{"compound": "trigonal Mo₆NbTa₂", "space_group": "P3̄1m, trigonal", "method": "GGA-PBEsol", "lowest zone-center optical phonon frequency (negative if imaginary) [cm^-1]": 117.6, "phonon contribution to the basal-plane electrical resistivity at 300 K [uOhm cm]": 4.740, "phonon contribution to the c-axis resistivity at 300 K [uOhm cm]": 4.344, "electron-phonon coupling constant λ": 0.256, "mean free path of electrons at 300 K [nm]": 17.25}
{"compound": "tetragonal S₂Ti", "space_group": "P4₂/mnm, tetragonal", "system": "P = 6 GPa", "method": "optB86b-vdW", "mean atomic volume [Å³/atom]": 18.3, "measured": "S2Ti (C2/m) at ambient pressure: volume 39.12 Å³/atom (diffraction)"}
{"compound": "hexagonal CdO", "space_group": "P6₃/mmc, hexagonal", "method": "GGA-PBEsol", "isotropic aggregate V_P [km s⁻¹]": 4.635, "transverse elastic wave velocity in the polycrystal [km s⁻¹]": 1.873, "elastic Debye temperature θ_D [K]": 254.4, "measured": "CdO (Fm-3m): Debye temperature 450 K"}
{"compound": "monoclinic S₅Sb₂", "space_group": "C2/c, monoclinic", "method": "HSE", "calculated bandgap [eV]": 0.93}
{"compound": "rhombohedral CaS₃Sn", "space_group": "R3̄c, rhombohedral", "method": "r²SCAN", "calculated bandgap [eV]": 0.70, "measured": "CaS3Sn (orthorhombic, Pnma): band gap 1.72 eV (film)"}
{"compound": "TiNi5", "space_group": "Cmmm", "method": "HSE03", "remark": "without LO-TO splitting", "maximum zone-center phonon frequency (no LO-TO splitting) [cm^-1]": 273}
{"compound": "tetragonal AgClSrTe", "space_group": "P4/nmm, tetragonal", "method": "r²SCAN", "lowest zone-center optical phonon frequency (negative if imaginary) [cm^-1]": 22.15, "mean high-frequency relative permittivity": 5.964, "direction-averaged n(0)": 2.442}
{"compound": "monoclinic ordered Sc₀.₂₅Ga₀.₂₅Al₀.₅N", "space_group": "P2/m, monoclinic", "method": "r²SCAN", "mean atomic volume [Å³/atom]": 9.4}
{"compound": "TiNb2N3", "space_group": "P63mc", "method": "GGA-PBEsol", "calculated bandgap [eV]": 0.00}
{"compound": "rhombohedral BaI₆KRbSn", "space_group": "R3, rhombohedral", "method": "GGA-PBEsol", "directionally averaged hole effective mass (harmonic mean) [mₑ]": 1.200, "G_Hill [GPa]": 3.68, "VRH Young's modulus [GPa]": 10.16, "elastic stiffness c11 [GPa]": 21.65, "elastic stiffness c12 [GPa]": 14.60, "elastic stiffness c13 [GPa]": 12.02}
{"compound": "orthorhombic CoFePt₄Ta₂", "space_group": "Cmmm, orthorhombic", "system": "cell parameters taken from Ta₂FeCoNi₄", "method": "DFT-LDA", "average DOS within approximately ±0.2 eV of the Fermi level [states/eV per atom]": 0.735, "spin polarisation in the vicinity of the Fermi level [%]": -24.77, "largest local magnetic moment (spin contribution) [μ_B]": 1.377}
{"compound": "monoclinic AgI₄Rb₂Tl", "space_group": "P2/m, monoclinic", "method": "SevenNet-0+D3(BJ) (machine-learned potential)", "formation energy per atom [eV per atom]": -1.18}
{"compound": "Ni3AgAu2In6", "space_group": "R-3", "method": "r²SCAN", "average DOS within approximately ±0.4 eV of the Fermi level [states/eV per atom]": 0.440, "Γ-point frequency of the computational cell's topmost phonon branch [cm^-1]": 220.6, "enthalpy of mixing ΔH_mix from the P3̄m1 end members NiAuIn₂ and NiAgIn₂ [meV/atom]": 1.574}
{"compound": "orthorhombic ordered Ga₀.₅Al₀.₅Sb", "space_group": "Pmn2₁, orthorhombic", "method": "r²SCAN", "lowest zone-center optical phonon frequency (negative if imaginary) [cm^-1]": 46.02, "isotropic average of the lattice thermal conductivity tensor at 300 K [W/(m K)]": 36.25, "average κ_L at 300 K (isotopically pure) [W/(m K)]": 36.96}
{"compound": "rhombohedral HfIn₂MgO₆", "space_group": "R3, rhombohedral", "system": "ε_[112̄0] = -4.5%, uniaxial", "method": "GGA-PBEsol", "lowest zone-center optical phonon frequency (negative if imaginary) [cm^-1]": 116.5}
{"compound": "cubic AgCu", "space_group": "Pm3̄m, cubic", "method": "PBEsol+SOC", "average DOS within approximately ±0.2 eV of the Fermi level [states/eV per atom]": 0.314}